First-principles data

| Compound | Space group | System | Method | Result | lab value |
|---|---|---|---|---|---|
| KGe3As3 | Pnma | - | r2SCAN | density ρ 4.24 g cm⁻³; formation energy with respect to competing phases 18 meV/atom; energy of cohesion 3.27 eV atom⁻¹ | - |
| triclinic Pd4Te3I4 (011) | #2 | - | HSE06, as a correction to r²SCAN+rVV10 | HSE06 ionisation potential (IP) for the lowest-energy facet 5.91 eV; electron affinity (EA) from the HSE06 hybrid functional 4.81 eV | - |
| Zr3Cu4Si4 | Immm | (015) surface | r2SCAN | work function Φ 4.20 eV | - |
| rhombohedral Al3Co4Ge | #166 | - | r2SCAN | density ρ 7.04 g cm⁻³; formation energy with respect to competing phases 20 meV/atom; energy of cohesion 4.60 eV atom⁻¹; electronic density of states at the Fermi level N(E_F) 0.23 per eV per atom | - |
| cubic Al2Mo3C | #213 | - | r2SCAN | V/N 13.4 Å3/atom | - |
| rhombohedral AlCuP2S6 (0001) | #146 | - | r²SCAN+rVV10 | surface energy 0.16 J/m^2 | - |
| cubic BiZr | #225 | - | r²SCAN+rVV10 | bulk elastic modulus 89 GPa | - |
| rhombohedral BiAs | #160 | - | r²SCAN+rVV10 | shear modulus G 26 GPa; Young's modulus E 66 GPa | - |
| B6O | R-3m | - | r²SCAN+rVV10 | V/N 7.3 Å3/atom | volume 7.34 Å³/atom (diffraction) |
| rhombohedral InSiTe3 (10-17) | #148 | - | r²SCAN+rVV10 | surface energy 0.26 J/m^2 | - |
| Sc2PtSi | Fm-3m | (110) surface | r2SCAN | surface energy 0.96 J/m^2 | - |
| tetragonal InNi6Te2 | #107 | - | r²SCAN+rVV10 | formation energy per atom -0.12 eV atom⁻¹ | - |